Simulation summary

tetragonal gallium antimonide (#119) was studied in r2SCAN+D3(BJ), where its cell volume per atom equals 22.9 Å³ per atom.
rhombohedral GeSc2S2Te2 (#160) was studied in rev-vdW-DF2, where its cell volume per atom equals 26.1 Å³ per atom.
orthorhombic scandium indium nitride (Sc5InN6) (#65) (-1% (100) biaxial strain) was studied in r²SCAN, where its cell volume per atom equals 11.5 Å³ per atom.
Within PBE, tetragonal rubidium gallium copper arsenide (RbGaCuAs2) (#115) (P = 8 GPa) is found to have a cell volume per atom of 23.2 Å³ per atom.
Within EAM (force field), tetragonal Fe-Co-Pt compound Fe6CoPt (#123) (-0.5% (001) biaxial strain) is found to have a cell volume per atom of 11.5 Å³ per atom.
L11 PtCu (R-3m) was studied in PBEsol, where its cell volume per atom equals 13.5 Å³ per atom.
Within PBE, ψ-Au3In2 is found to have a cell volume per atom of 22.0 Å³ per atom.
Experimentally, unstrained TaN (P-6m2) has a volume of 10.78 Å³/atom (diffraction). WC-type tantalum nitride (+2.4% (0001) biaxial strain) was studied in PBE, where its cell volume per atom equals 11.4 Å³ per atom.
rhombohedral Zn5S4Se (#160) was studied in PET-OMat-S (machine-learned potential), where its cell volume per atom equals 20.9 Å³ per atom.
tetragonal Ni-Cu-Li compound NiCu2Li (#123) was studied in PET-OMat-S (machine-learned potential), where its cell volume per atom equals 11.4 Å³ per atom.
orthorhombic zirconium niobium titanium silicide (Zr3NbTi4Si8) (#25) (-0.8% (001) biaxial strain) was studied in PBE, where its cell volume per atom equals 16.0 Å³ per atom.
orthorhombic titanium zirconium oxide (TiZrO4) (#65) was studied in PW91, where its cell volume per atom equals 11.9 Å³ per atom.
Within PBEsol, WMo3Si8 (C2/m) (+0.8% biaxial strain in the (001) plane) is found to have a cell volume per atom of 13.5 Å³ per atom.
In experiments on unstrained AgAlSe2 (I-42d), the volume is 23.83 Å³/atom (diffraction). Within r²SCAN, chalcopyrite silver aluminum selenide (#122) (-4.5% (100) biaxial strain) is found to have a cell volume per atom of 23.7 Å³ per atom.
Within PBE+D3(BJ), trigonal Sn2SSe3 (#156) is found to have a cell volume per atom of 24.8 Å³ per atom.
Within PBEsol, PtCu3 (P4/mmm) is found to have a cell volume per atom of 12.4 Å³ per atom.